triclinic Br2CsI4In2Y (space group P1) by HSE06 => computed smallest direct gap 3.110 eV
trigonal RaSe3Sr2 (space group P-3m1), ε_biax = +2% in the (11-20) plane by M05-2X => computed smallest direct gap 5.480 eV
monoclinic GaO4Rb2Sc (space group P2/m), using the K2GaScO4 cell parameters by HSE06 => computed smallest direct gap 5.036 eV
orthorhombic O4PbSr3 (space group Amm2), ε_biax = +4.5% in the (100) plane by MGGAC => computed smallest direct gap 2.438 eV
MgZnO2 (space group Pmn21) by r²SCAN => computed smallest direct gap 2.280 eV; vs expt.: MgZnO2 (alloy, P63mc): band gap 4.5 eV (film)
β′-molybdenum trioxide, under +4.5% shear between [010] and [001] by vdW-DF2 => computed smallest direct gap 1.761 eV; vs expt.: MoO3 (orthorhombic alpha-MoO3, Pnma): smallest direct gap 3.2 eV (nanostructure, diffuse reflectance spectroscopy)
wurtzite beryllium sulfide, ε_biax = +1.5% in the (11-20) plane by r²SCAN => computed smallest direct gap 5.579 eV
Al3As2Sb (space group I-4m2), +0.75% biaxial strain in the (110) plane by PBEsol+D3(BJ) => computed smallest direct gap 1.042 eV